First-principles data

HSE gives Mn<sub>2</sub>Ba<sub>2</sub>P<sub>2</sub>O (P6<sub>3</sub>/mmc) a computed E<sub>g</sub> of 1.69 eV.
r2SCAN0 gives Na<sub>2</sub>O<sub>2</sub> (P-62m) a computed E<sub>g</sub> of 5.21 eV.
TASK predicts that Sn<sub>2</sub>AlBa<sub>2</sub>F<sub>11</sub> (P3<sub>2</sub>) has a computed E<sub>g</sub> of 5.90 eV.
Experiment gives MgSiP2 (I-42d) a band gap of 2.34 eV (chalcopyrite, UV-vis-NIR transmittance). GW (G0W0@r2SCAN) predicts that chalcopyrite MgSiP<sub>2</sub> (start: r²SCAN) has a computed E<sub>g</sub> of 2.34 eV.